Crystal  Symmetry  System  experimental value  Theory  Remark  Result
Ta3SbSe10  P4mm  -  -  PBEsol  -  average DOS within approximately ±0.4 eV of the Fermi level 0.380 states/eV per atom
cubic PtCuNi  F-43m, cubic  -  -  r2SCAN  -  volume 14.7 Å3/atom
rhombohedral CdMnSe2  R3m, rhombohedral  -  -  SCAN  -  maximum local spin moment 4.460 μB
CdMgO2  P4/nmm  -  -  r²SCAN+rVV10  -  average DOS within approximately ±0.2 eV of the Fermi level 0.093 states/eV per atom
hexagonal TaAl5  P6322, hexagonal  -  -  PBEsol  doubtful  average DOS within approximately ±0.4 eV of the Fermi level 0.460 states/eV per atom
RbSrLaWO6  F-43m  -  -  revPBE  -  CBM effective mass 0.72 mₑ
rhombohedral FeCuSi4  R-3m, rhombohedral  -  -  PBE  -  formation enthalpy -0.13 eV atom⁻¹
monoclinic Mg2GeO2Se2  Cm, monoclinic  -1.5% uniaxial deformation along [010]  -  vdW-DF-C09  -  CBM effective mass 0.27 mₑ
Rb2HfClI5  I4mm  at 2 GPa  -  RPBE  -  calculated band gap 1.83 eV
trigonal Pb4C3Ge  P3m1, trigonal  -  -  rev-vdW-DF2  -  formation enthalpy 1.26 eV atom⁻¹
ZrS2  -  sheet  -  HSE06@PBE  -  calculated E_g^dir 2.312 eV
hexagonal manganese selenide  P63/mmc, hexagonal  -  MnSe (P63mc): volume 24.70 Å³/atom (diffraction)  PET-OMat-S (machine-learned potential)  -  volume 19.1 Å3/atom
Mn2PtNi  Pmmm  +1% biaxial strain in the (001) plane  -  r2SCAN  doubtful  calculated band gap 0.00 eV
C15 TiCo2  Fd-3m, cubic  -  -  PBE  doubtful  spin polarization ratio near the Fermi energy -35.94 %
rock-salt indium nitride  -  -  -  PBEsol  -  average DOS within approximately ±0.2 eV of the Fermi level 0.009 states/eV per atom; Voigt–Reuss–Hill shear modulus 104.8 GPa; Hill-averaged Young's modulus 263.1 GPa; energy relative to wurtzite 163.5 meV per atom; Poisson's ratio (Hill) 0.255; longitudinal sound speed in the polycrystalline material 6.122 km/s
rutile tungsten dioxide  P42/mnm, tetragonal  -  WO2 (P21/c): density 11.05 g/cm³  PBEsol  -  D_calc 10.93 g/cm3; average nearest-neighbour interatomic distance 1.963 Å; a-axis lattice constant 4.955 Å; lattice constant c 2.671 Å; average W-site bond length (6 nearest neighbors) 2.014 Å
Dion–Jacobson layered perovskite CsLaNb2O7  -  -1% uniaxial deformation along [100]  unstrained CsLaNb2O7 (P4/mmm): a = 3.908, c = 11.16 Å (296 K, diffraction)  PBE  -  lattice constant c 11.56 Å; D_calc 5.368 g/cm3; average nearest-neighbour interatomic distance 2.125 Å; minimum distance from O to its nearest neighbors 1.786 Å; maximum first-shell bond length around oxygen 2.293 Å; average lateral strain 0.240 %
tetragonal perovskite strontium stannate  -  biaxial ε_∥ = -1.5%, (100) plane  unstrained SrSnO3 (Pnma): volume 13.13 Å³/atom (diffraction)  PBEsol  -  volume 13.0 Å3/atom
triclinic In2Ga3AlAs6  P1, triclinic  biaxial ε_∥ = -2.4%, (001) plane  -  r2SCAN  -  maximum first-shell bond length around gallium 2.473 Å; out-of-plane strain normal to (001) 1.085 %
orthorhombic Ru3Pt  Pmm2, orthorhombic  +1.6% strain along [010], no Poisson relaxation  -  r2SCAN  -  average DOS within approximately ±0.2 eV of the Fermi level 1.099 states/eV per atom; average Fermi velocity 3.865 10⁵ m/s; total energy per atom referenced to zero strain 6.125 meV per atom; longitudinal stress in uniaxial tension (+) or compression (−) 8.828 GPa
monoclinic Si6Ge3CSn2  Cm, monoclinic  biaxial ε_∥ = -2.25%, (001) plane  -  r2SCAN  -  average DOS within approximately ±0.4 eV of the Fermi level 0.109 states/eV per atom; total energy per atom referenced to zero strain 11.63 meV per atom; direction-averaged in-plane stress σ_ip (positive for tension) -3.652 GPa
Ta3GeSi5  Cm  on the lattice of W3GeSi5  -  AM05  -  calculated band gap 0.00 eV
orthorhombic InAgO  Cmme, orthorhombic  -  -  LDA  -  average DOS within approximately ±0.4 eV of the Fermi level 0.129 states/eV per atom
monoclinic SnSi2O6  C2, monoclinic  biaxial ε_∥ = -1.6%, (001) plane  -  PBE  doubtful  hole effective mass m_h* harmonically averaged over directions 3.272 mₑ